First-principles data

AgCu2PS4 (space group I-42m) by WC -> calculated band gap 1.31 eV
HfZrTa4Mo2C6 (space group Pm), -1.5% biaxial strain in the (010) plane by MACE-MPA-0 (machine-learned potential) -> energy relative to the unstrained cell 9.305 meV/atom, mean in-plane stress, positive in tension -8.098 GPa
Nb3TiSi2Sn2 (space group P-6m2) by SCAN -> density of states within about 0.4 eV of the Fermi level 0.504 states/eV per atom
HgZnSe2 (space group Cm), +0.75% uniaxial strain along [11-20] by BEEF-vdW -> volume 27.9 Å³/atom
Zr6C2N (space group P-31m) by PBEsol -> volume 16.5 Å³/atom
BeZn2Se2Te (space group P3m1), +2.25% biaxial strain in the (10-10) plane, other dimensions held by TM -> calculated band gap 0.69 eV
Ge4SnSe2Te3 (space group R-3m) by r2SCAN (remark: doubtful: the gap is so narrow that the bands may be inverted) -> electron effective mass 0.10 m_e
Zr8Co2N (space group C2/m), -2.4% uniaxial strain along [010] by vdW-DF -> calculated band gap 0.00 eV
BaCu2O3 (space group Cmmm), -0.5% biaxial strain in the (001) plane by r2SCAN -> calculated band gap 0.00 eV
NiPtCuAl3 (space group Pmm2), at 2.5 GPa by SG4 -> volume 15.5 Å³/atom
TiFe4Zn (space group F-43m), -0.8% biaxial strain in the (110) plane by PBEsol (remark: doubtful) -> volume 11.8 Å³/atom
Sr2AlNbO6 (space group Fm-3m) by vdW-DF2 -> calculated band gap 3.11 eV
Sr2RuCuZn6 (space group C2/m), +3% biaxial strain in the (001) plane by PBEsol -> volume 20.6 Å³/atom
RbCuScF6 (space group P312) by rSCAN -> calculated band gap 0.00 eV
TaNb2Mn3 (space group I4/mmm), I4/mmm order with 56% unlike pairs by r2SCAN -> density 10.38 g/cm³, mean distance to the nearest neighbour 2.638 Å, lattice constant a 4.312 Å, lattice constant c 18.30 Å
CoNi3Si4 (space group R3), +1% biaxial strain in the (11-20) plane by HSE06 -> density of states within about 0.2 eV of the Fermi level 0.158 states/eV per atom
Mn2Au4Ni3 (space group C2/m) by r2SCAN -> density of states within about 0.2 eV of the Fermi level 0.571 states/eV per atom, spin polarisation near the Fermi level -41.23 %, largest spin moment on one atom 4.107 μB
CrV2WN4 (space group P-6m2) by MS2 (remark: doubtful: it includes the strain energy of another functional's geometry) -> formation energy -0.79 eV/atom
C18H10Cl2N2O4 (space group P21/c), at 6 GPa by SCAN+rVV10 -> volume 8.2 Å³/atom [experiment: C18H10Cl2N2O4 (P21/c) at ambient pressure: volume = 10.73 Å³/atom (305 K, diffraction)]
La5InSe4 (space group I4/m) by SG4 -> volume 28.4 Å³/atom
HfTi3CrC5 (space group R3m) by OFR2 (remark: doubtful: the average over energy may be far from the value at the Fermi level itself, and can even change the other way) -> density of states within about 0.2 eV of the Fermi level 0.328 states/eV per atom
ScGeSbTe4 (space group R3m) by SCAN -> density of states within about 0.2 eV of the Fermi level 0.093 states/eV per atom
Mn2Ir2Co2GaSi (space group P-4m2), +0.75% biaxial strain in the (001) plane by PBEsol -> density of states within about 0.2 eV of the Fermi level 0.369 states/eV per atom, spin polarisation near the Fermi level 94.82 %, largest spin moment on one atom 3.267 μB, energy relative to the unstrained cell 0.938 meV/atom, mean in-plane stress, positive in tension 1.699 GPa
Y4AsP2Sb (space group Cmmm) by PBEsol -> density of states within about 0.4 eV of the Fermi level 0.138 states/eV per atom
SnC2N2Se2 (space group P-1) by r2SCAN+rVV10 -> electron effective mass 1.19 m_e
WTa3Te8 (space group P-6m2), at 8 GPa by SCAN -> density of states within about 0.4 eV of the Fermi level 0.573 states/eV per atom
Sn2Te2Se (space group Cmc2_1) by SevenNet-l3i5 (machine-learned potential) -> formation energy -0.28 eV/atom
SrY3Mg4 (space group P4/mmm), on the lattice of SrCa3Mg4 by PBEsol -> bulk modulus 25 GPa
Zr3Ir2RhIn3 (space group P-62m), on the lattice of Zr3Ir2RhAl3 by PBEsol -> calculated band gap 0.00 eV
Mg3ZnSe3Te (space group Pm) by r2SCAN -> electron effective mass 0.19 m_e
V6Cr5In (space group Immm) by HSE06 (remark: doubtful: it includes the strain energy of another functional's geometry) -> formation energy 0.39 eV/atom
Sc4SiGeO10 (space group I-4m2), +4.5% shear strain between [110] and [001] by HSE06+BSE -> refractive index at 589 nm with excitons 1.956